Compound	Space group	Theory	Remark	Result	observed
Sr₂MnCoO₆	P4/mmm, tetragonal	PET-OMat-S (machine-learned potential)	-	Hill-averaged shear modulus G_H 69.00 GPa; Young's modulus (Voigt–Reuss–Hill average) 174.2 GPa; c11 191.0 GPa; c12 89.15 GPa; c13 90.72 GPa; c33 175.2 GPa	-
NbW2Mo	Pmmm	PET-OMat-S (machine-learned potential)	-	Hill-averaged shear modulus G_H 102.1 GPa; Young's modulus (Voigt–Reuss–Hill average) 270.2 GPa; ν (Hill average) 0.323; polycrystalline longitudinal sound velocity 5.283 km/s; transverse elastic wave velocity in the polycrystal 2.703 km/s; Debye temperature Θ_D from the average sound velocity 353.9 K	-
HgZn5Se2Te4	P3m1	Stillinger-Weber (force field)	-	Hill-averaged shear modulus G_H 23.43 GPa; Young's modulus (Voigt–Reuss–Hill average) 62.09 GPa; c11 90.37 GPa; c12 44.94 GPa; c13 41.00 GPa; c33 97.61 GPa	-
Co₃NiSn₄	R3, rhombohedral	PET-OMat-S (machine-learned potential)	-	Hill-averaged shear modulus G_H 44.73 GPa; Young's modulus (Voigt–Reuss–Hill average) 118.9 GPa; c11 177.4 GPa; c12 83.11 GPa; c13 86.62 GPa; c33 178.1 GPa	-
zinc blende InP	F4̄3m, cubic	DFT (LDA)	-	Hill-averaged shear modulus G_H 33.90 GPa; Young's modulus (Voigt–Reuss–Hill average) 87.68 GPa; c11 100.2 GPa; c12 55.98 GPa; c44 45.13 GPa	shear modulus = 34.3 GPa (isotropic average of measured elastic constants), Young's modulus = 89 GPa, C11 = 102.2 GPa (zinc blende, 300 K), C12 = 57.6 GPa (single crystal, 298 K), C44 = 46 GPa
wurtzite InSb	-	PET-OMat-S+D3(BJ) (machine-learned potential)	-	Hill-averaged shear modulus G_H 16.73 GPa; Young's modulus (Voigt–Reuss–Hill average) 43.70 GPa; c11 61.59 GPa; c12 31.85 GPa; c13 17.87 GPa; c33 80.39 GPa	InSb (zincblende, F-43m): shear modulus = 24.2 GPa (isotropic polycrystal average), Young's modulus = 61.9 GPa (isotropic polycrystal average)
CuInBr₄	P2/m, monoclinic	DFT (LDA)	-	Hill-averaged shear modulus G_H 10.69 GPa; Young's modulus (Voigt–Reuss–Hill average) 28.09 GPa; ν (Hill average) 0.314	-
TiSn₃Se₈	P3̄m1, trigonal	MACE-MPA-0+D3(BJ) (machine-learned potential)	-	Hill-averaged shear modulus G_H 16.89 GPa; Young's modulus (Voigt–Reuss–Hill average) 41.09 GPa; c11 96.62 GPa; c12 29.38 GPa; c13 4.06 GPa; c33 19.55 GPa	-
BaCaZr₂O₆	Pmm2, orthorhombic	DFT-PBE	-	Hill-averaged shear modulus G_H 60.20 GPa; Young's modulus (Voigt–Reuss–Hill average) 155.8 GPa; ν (Hill average) 0.294; polycrystalline longitudinal sound velocity 6.363 km/s; transverse elastic wave velocity in the polycrystal 3.435 km/s	-
MnFePtPd	Pmmm, orthorhombic	PET-OMat-S (machine-learned potential)	not the ground state	Hill-averaged shear modulus G_H 65.41 GPa; Young's modulus (Voigt–Reuss–Hill average) 170.3 GPa; ν (Hill average) 0.302; polycrystalline longitudinal sound velocity 4.400 km/s; transverse elastic wave velocity in the polycrystal 2.344 km/s; Debye temperature Θ_D from the average sound velocity 320.7 K	-
Hf₂GeSiSe₂	P4̄m2, tetragonal	PET-OMat-S (machine-learned potential)	-	Hill-averaged shear modulus G_H 68.65 GPa; Young's modulus (Voigt–Reuss–Hill average) 167.4 GPa; c11 199.4 GPa; c12 59.76 GPa; c13 66.57 GPa; c33 127.5 GPa	-
ordered Sn₀.₃₇₅Si₀.₆₂₅	Cmm2, orthorhombic	DFT-PBEsol	-	Hill-averaged shear modulus G_H 39.11 GPa; Young's modulus (Voigt–Reuss–Hill average) 98.46 GPa; ν (Hill average) 0.259; Vickers hardness H_V from an empirical formula 5.905 GPa; polycrystalline longitudinal sound velocity 5.387 km/s; transverse elastic wave velocity in the polycrystal 3.073 km/s	-